- double perovskite AlO6SbSr2, +0.75% uniaxial strain along [110]: PBE+D4 E(ε) − E(0) 0.560 meV per atom, stress along the uniaxial loading direction (positive for tension) 1.954 GPa
- rutile-type calcium bromide, +2% uniaxial strain along [110]: PBE harmonic mean of the directional hole effective masses 1.824 m0, E(ε) − E(0) 1.596 meV per atom, stress along the uniaxial loading direction (positive for tension) 0.795 GPa
- CoHf2V [P4/mmm]: PBE DOS near EF (about ±0.2 eV) 1.113 states/eV per atom, average vF 2.984 10⁵ m/s
- BrMn2P [P3m1]: LDA (VWN) calculated band gap Eg 0.00 eV
- ordered Sr0.5Ca0.5RuO3 [Amm2], -3% uniaxial strain along [010], other dimensions held: MACE-MPA-0 (machine-learned potential) E(ε) − E(0) 9.489 meV per atom, stress along the uniaxial loading direction (positive for tension) -8.325 GPa
- ordered AlSb0.5As0.5 [R3m], -2.4% biaxial strain in the (0001) plane, other dimensions held: PBE lowest ω_opt(Γ) (< 0 if imaginary) 55.99 1/cm
- Br2IIn3 [P-6m2]: HSE06@PBE calculated band gap Eg 1.24 eV
- SSb2SeTe [R3m], +1.5% biaxial strain in the (0001) plane, other dimensions held: B3LYP (remark: doubtful: the step to a band edge, which was taken from another method's bands, may not hold here) calculated direct band gap 1.091 eV
- gallium arsenide: PBE+D3(BJ) B0 68 GPa; vs experiment: bulk modulus = 74.66 GPa (298 K, isothermal)
- Ni3Sn4 [C2/m], +1.5% biaxial strain in the (001) plane: SevenNet-0 (machine-learned potential) V/N 18.5 Å³ per atom; vs experiment: unstrained Ni3Sn4 (C2/m): volume = 17.86 Å³/atom (diffraction)
- Ga3AlP2As2 [P3m1]: PBEsol calculated band gap Eg 0.84 eV
- tausonite (strontium titanate): PET-OMat-S+D3(BJ) (machine-learned potential) (remark: without LO-TO splitting) highest Γ-point phonon frequency 530 1/cm; vs experiment: highest zone-centre phonon = 544 cm⁻¹ (cubic perovskite, single crystal, 300 K, infrared ellipsometry)